Calculated properties

* TaNb2CP2 (Cm, no. 8): SevenNet-l3i5 (machine-learned potential) B0 225 GPa
* Ti3Al (Fm-3m): DFT (LDA) B0 124 GPa; vs experimental value: Ti3Al (P63/mmc): bulk modulus = 113 GPa
* Cd3ZnS4 (P-43m), on the lattice of Cd3ZnSe4: DFT (LDA) B0 37 GPa
* RuAl (P2_13, no. 198): DFT-PBE B0 189 GPa; vs experimental value: RuAl (Pm-3m): bulk modulus = 208 GPa (polycrystal, experimental column of Table 8)
* K3SI (R3, no. 146): DFT-PBE B0 10 GPa
* WAlN2 (P3m1, no. 156): PET-MAD-S 1.6 (machine-learned potential) B0 307 GPa
* Fe2CoAg (Pmmm, no. 47): PET-OMat-S (machine-learned potential) B0 110 GPa
* CuAsTe2 (P-4m2): PET-OMat-S (machine-learned potential) B0 37 GPa
* bcc Co: EAM (force field) (remark: doubtful: the cell is unstable against strain in DFT) B0 203 GPa; vs experimental value: Co (P63/mmc): bulk modulus = 191.4 GPa (300 K)
* SiGe (P6_3/mmc, no. 194): GFN1-xTB (tight binding) B0 76 GPa
* Sr2NbTiO6 (P4/mmm): SevenNet-l3i5 (machine-learned potential) B0 163 GPa
* GeSi9C2 (Pm): PET-OMAD-S (machine-learned potential) B0 108 GPa
* Ni2Au3Al3 (P4mm, no. 99): MACE-MPA-0 (machine-learned potential) B0 129 GPa
* Hg2SSe (P-4m2, no. 115): DFT-PBEsol B0 55 GPa
* Pb2CuH6 (I4/mmm, no. 139): PET-OMAD-S (machine-learned potential) (remark: doubtful: it relaxed to a cell whose proportions differ from the given one's by over 8%) B0 65 GPa
* Sc3AlN4 (Pm, no. 6), at the lattice parameters of In3AlN4: DFT (r2SCAN) B0 124 GPa
* Cs3ClBr2 (P-6m2): DFT (LDA) B0 18 GPa
* CsInMoWO8 (P3m1, no. 156): DFT-PBE B0 22 GPa
* hexagonal MgB2: PET-OMAD-S (machine-learned potential) B0 153 GPa; vs experimental value: bulk modulus = 143.9 GPa (ceramic, resonant ultrasound spectroscopy)
* Ni6AlSn2 (P-62m, no. 189): MACE-MPA-0 (machine-learned potential) B0 148 GPa
* BaSrNb2O6 (P4/mmm, no. 123): DFT-PBE B0 172 GPa
* SnSi4CGe4 (Cm, no. 8): PET-MAD-S 1.6 (machine-learned potential) B0 86 GPa
* TaNbSe3 (P2_1/m, no. 11): PET-OMAD-S (machine-learned potential) B0 85 GPa
* Hf3TaNb2C6 (P-3m1, no. 164): PET-MAD-S 1.6 (machine-learned potential) B0 249 GPa
* HfZrN2 (P-6m2, no. 187): SevenNet-l3i5 (machine-learned potential) B0 268 GPa
* ZnSc2O4 (Fd-3m): MACE-MPA-0 (machine-learned potential) B0 158 GPa
* NbSiC2 (P3m1, no. 156): PET-OMat-S (machine-learned potential) B0 186 GPa
* L12 VPt3: DFT-PBEsol B0 276 GPa
* PbSe (Fm-3m, no. 225), at the lattice parameters of PbS: DFT-PBEsol B0 82 GPa; vs experimental value: unstrained PbSe (Fm-3m): bulk modulus = 54.1 GPa (298 K)
* Al2AsSb (P-4m2, no. 115), at the lattice parameters of Ga2AsSb: DFT-PBE B0 57 GPa
* InSe (Pnnm, no. 58), at the lattice parameters of InS: MACE-MPA-0 (machine-learned potential) B0 49 GPa; vs experimental value: InSe (3-layer polytype, R3m): bulk modulus = 24 GPa (single crystal, single-crystal X-ray diffraction under pressure)
* BaCd2Sb2 (P-3m1, no. 164): DFT-PBEsol B0 42 GPa